compound & symmetry & system & theory & remark & result & expt. \\
\hline
tetragonal titanium germanide (Ti$_2$Ge) & I4/mmm & (001) slab, thickness t = 21.4 Å & r2SCAN meta-GGA & - & mean nearest-neighbour (NN) spacing 2.613 angstrom; height difference between the highest and lowest nuclei in the film 18.92 angstrom; minimum atomic pair distance r$_{min}$ 2.599 angstrom & - \\
trigonal intermetallic Mg$_3$RhPt$_2$In$_3$ & P31m & neutral Mg-on-In antisite defect ($\mathrm{Mg_{In}}$), supercell size: 54 atoms & r2SCAN meta-GGA & - & electronic density of states near the Fermi level (within about 0.4 eV) 0.404 states/eV per atom & - \\
trigonal intermetallic Pt$_7$Pd$_2$ & P-31m & (0001) slab, thickness t = 6.8 Å & DFT-LDA & - & electronic density of states near the Fermi level (within about 0.2 eV) 2.497 states/eV per atom & - \\
gamma-gallium selenide & - & Be incorporated on the Ga sublattice ($\mathrm{Be_{Ga}}$) (site 1 of 2), sublattice concentration 1/14 & HSE06+D3(BJ) & - & calculated width of the largest electronic gap close to E$_F$ 1.518 eV; calculated HOMO-LUMO gap 0.000 eV & undoped GaSe (R3m): band gap = 2.0 eV \\
cubic intermetallic MgScIrNi & F-43m & - & DFT (PBEsol) & without LO-TO splitting & highest-frequency Γ mode without LO–TO splitting 316 cm-1 & - \\
monoclinic zirconium nitride (Zr$_3$N$_2$) & C2/m & Ti incorporated on the Zr sublattice ($\mathrm{Ti_{Zr}}$) (site 1 of 2), sublattice concentration 1/21 & r2SCAN+SOC & - & electronic density of states near the Fermi level (within about 0.4 eV) 0.447 states/eV per atom & - \\
tetragonal molybdenum nickel silicide (MoNi$_2$Si$_2$) & P4/mbm & neutral Si vacancy defect ($\mathrm{v_{Si}}$), supercell size: 30 atoms, reference: pure elements & r2SCAN meta-GGA & - & formation energy E$_f$ 2.30 eV & - \\
rhombohedral intermetallic SrRu$_2$IrGa$_4$ & R-3m & neutral Sr vacancy defect ($\mathrm{v_{Sr}}$), supercell size: 32 atoms & optB88-vdW & - & electronic density of states near the Fermi level (within about 0.4 eV) 0.563 states/eV per atom & - \\